{"formula": "SiGe", "sg": "Pmma", "experiment": "Si0.5Ge0.5 (diamond-type random alloy, Fd-3m): highest zone-centre phonon = 490 cm⁻¹ (film, 300 K, Raman scattering)", "xc": "SevenNet-l3i5 (machine-learned potential)", "remark": "without LO-TO splitting", "highest Γ-point phonon frequency [cm⁻¹]": 456}
{"formula": "PbSrTi2O6", "sg": "P4/mmm", "case": "on the lattice of BaSrTi2O6", "xc": "PBEsol", "calculated Eg (direct) [eV]": 1.905}
{"formula": "MnCoFe3Ni3", "sg": "P-4m2", "case": "on the lattice of MnCoPt3Ni3", "xc": "PBEsol", "remark": "doubtful", "net spin moment [μB per atom]": 1.9}
{"formula": "NiO", "case": "2D sheet, -1.2% uniaxial strain in its plane, at right angles to a shortest lattice vector", "xc": "RPBE", "calculated band gap [eV]": 0.0}
{"formula": "wurtzite BeSe", "xc": "SevenNet-0 (machine-learned potential)", "cell volume per atom [Å^3/atom]": 18}
{"formula": "Co2Pt2PdNi", "sg": "C2/m", "case": "+1% biaxial strain in the (001) plane", "xc": "MACE-MPA-0 (machine-learned potential)", "elastic strain energy [meV/atom]": 2.711, "average in-plane normal stress (+ tensile, − compressive) [GPa]": 3.151}
{"formula": "Pb3TeO6", "sg": "Cmcm", "xc": "HSE06@PBE", "calculated band gap [eV]": 2.2}
{"formula": "Sb2Hf2O7", "sg": "Fd-3m", "xc": "PBEsol", "bulk modulus B0 [GPa]": 163}
{"formula": "V2W3C2N3", "sg": "Pm", "case": "+3% biaxial strain in the (001) plane, other dimensions held", "xc": "PBEsol", "DOS near EF (about ±0.2 eV) [states/eV per atom]": 0.226}
{"formula": "Lu4CoSn8", "sg": "Pmm2", "case": "+0.5% biaxial strain in the (001) plane", "xc": "PBEsol", "calculated band gap [eV]": 0.0}
{"formula": "ZrTe2", "case": "2D sheet, -0.5% uniaxial strain along a shortest lattice vector", "xc": "PET-OMAD-S (machine-learned potential)", "elastic strain energy [meV/atom]": 0.126, "uniaxial stress (tension positive) [N/m]": -0.214}
{"formula": "MgGeO2", "sg": "Amm2", "xc": "PBE", "ΔHf [eV atom⁻¹]": -1.7}
{"formula": "Ga4As3Sb", "sg": "R3m", "case": "-1.6% biaxial strain in the (0001) plane", "xc": "PBEsol", "elastic strain energy [meV/atom]": 5.998, "average in-plane normal stress (+ tensile, − compressive) [GPa]": -2.433}
{"formula": "HfZrS3Se", "sg": "P3m1", "case": "+1.2% biaxial strain in the (0001) plane", "xc": "PBE+D3(BJ)", "cell volume per atom [Å^3/atom]": 23}
{"formula": "Na2TaNbO6", "sg": "Fm-3m", "case": "+1% uniaxial strain along [110]", "xc": "PBEsol", "remark": "doubtful", "electron effective mass [m_0]": 0.39}
{"formula": "PbGeC2", "sg": "P-4m2", "case": "-2% uniaxial strain along [110]", "xc": "HSE06@PBE", "calculated Eg (direct) [eV]": 1.097}
{"formula": "PbCa3O4", "sg": "C2/m", "xc": "PBEsol", "ΔHf [eV atom⁻¹]": -2.5}
{"formula": "GaAlAs2", "sg": "Cm", "xc": "r2SCAN", "ρ [g cm⁻³]": 4.482, "mean nearest-neighbor separation [Å]": 2.453, "a [Å]": 20.77, "lattice parameter b [Å]": 4.003, "c-axis lattice parameter [Å]": 6.591, "∠(a, c) of the conventional cell [deg]": 90.00}
{"formula": "PdAuBi8", "sg": "C222", "case": "on the lattice of PdAuSn8", "xc": "PBEsol", "mean nearest-neighbor separation [Å]": 2.810, "mean distance between the bismuth site and the 4 closest atoms [Å]": 2.928}
{"formula": "NiGe2", "sg": "Cmce", "case": "+2% biaxial strain in the (001) plane", "xc": "r2SCAN", "cell volume per atom [Å^3/atom]": 15}
{"formula": "Hg2AsI", "sg": "P3m1", "xc": "HSE06", "calculated band gap [eV]": 0.0}
{"formula": "LiSbS2", "sg": "P4/mmm", "xc": "PET-MAD-S 1.6 (machine-learned potential)", "ΔHf [eV atom⁻¹]": -0.7}
{"formula": "GaAlP2", "sg": "P3m1", "case": "+1% uniaxial strain along [0001], other dimensions held", "xc": "GFN1-xTB (tight binding)", "elastic strain energy [meV/atom]": 0.981, "applied uniaxial stress (σ > 0 for tension) [GPa]": 1.412}
{"formula": "La2PtO4", "sg": "I4/mmm", "case": "on the lattice of La2NiO4", "xc": "PBE", "calculated band gap [eV]": 0.0}
{"formula": "LaBi2Pb", "sg": "P4/mmm", "xc": "PBEsol", "DOS near EF (about ±0.2 eV) [states/eV per atom]": 0.603, "mean carrier speed at the Fermi energy [10⁵ m/s]": 6.577}
{"formula": "Mn5FeSn2", "sg": "Amm2", "case": "-1.2% biaxial strain in the (010) plane", "xc": "r2SCAN", "DOS near EF (about ±0.2 eV) [states/eV per atom]": 0.826, "spin polarization P close to the Fermi level [%]": -40.73, "maximum local spin moment [μ_B]": 3.002}
{"formula": "Zr2CN", "sg": "P-3m1", "xc": "PBE", "cell volume per atom [Å^3/atom]": 13}
{"formula": "RbZnCO3F", "sg": "P-6m2", "xc": "HSE06@PBE", "calculated Eg (direct) [eV]": 2.760}
{"formula": "RuCoNi2Ge4", "sg": "Pm", "case": "-1.5% biaxial strain in the (001) plane", "xc": "PBEsol", "a [Å]": 8.093, "lattice parameter b [Å]": 3.128, "c-axis lattice parameter [Å]": 8.340, "ρ [g cm⁻³]": 8.970, "mean nearest-neighbor separation [Å]": 2.344, "shortest Ge–X distance (X in the first shell) [Å]": 2.310}
{"formula": "HfS2", "case": "2D sheet", "xc": "PBEsol", "electron effective mass [m_0]": 0.40}
{"formula": "Sr2CeSnO6", "sg": "P4/mmm", "case": "at 3 GPa", "xc": "PBEsol", "ΔV/V0 [%]": -2.054}
{"formula": "In3Ga3P4Sb2", "sg": "Cm", "xc": "PET-MAD-S 1.6+D3(BJ) (machine-learned potential)", "Voigt–Reuss–Hill shear modulus [GPa]": 33.14, "VRH Young's modulus [GPa]": 84.66, "ν (Hill average)": 0.277, "theoretical Vickers hardness (Hv, empirical model) [GPa]": 5.004, "polycrystalline longitudinal sound velocity [km s⁻¹]": 4.616, "transverse elastic wave velocity in the polycrystal [km s⁻¹]": 2.562}